Calculated properties

LDA run on TaAlW₅Mo [R3m, #160] finished: mean density of states in a window of roughly ±0.2 eV centred on E_F = 0.646 states/eV per atom
PBE run on ZrTi₃Si₂Ge₂ [Pm, #6], +1.6% biaxial strain in the (010) plane, other dimensions held finished: calculated bandgap energy = 0.00 eV
RPBE run on Ba4AlSn3 [Pmm2] finished: mean density of states in a window of roughly ±0.2 eV centred on E_F = 0.471 states/eV per atom
PBE run on AgCuCl2 [R-3m] (remark: without LO-TO splitting) finished: top zone-centre optical mode = 197 cm⁻¹
RPBE run on Cs₂TaCl₆ [Fm3̄m, #225] finished: mean atomic volume = 36.5 Å3/atom; vs lab value: volume = 30.10 Å³/atom (200 K, diffraction)
PBEsol run on Al₃GaN₄ [Pm3̄m, #221] (remark: without LO-TO splitting) finished: top zone-centre optical mode = 676 cm⁻¹
PBE+D3(BJ) run on NbPtSe₂Te₂ [Pm, #6] finished: average Nb-site bond length (6 nearest neighbors) = 2.706 Å
rSCAN run on rock-salt TiN [Fm-3m] finished: mean atomic volume = 9.5 Å3/atom; vs lab value: volume = 9.51 Å³/atom (diffraction)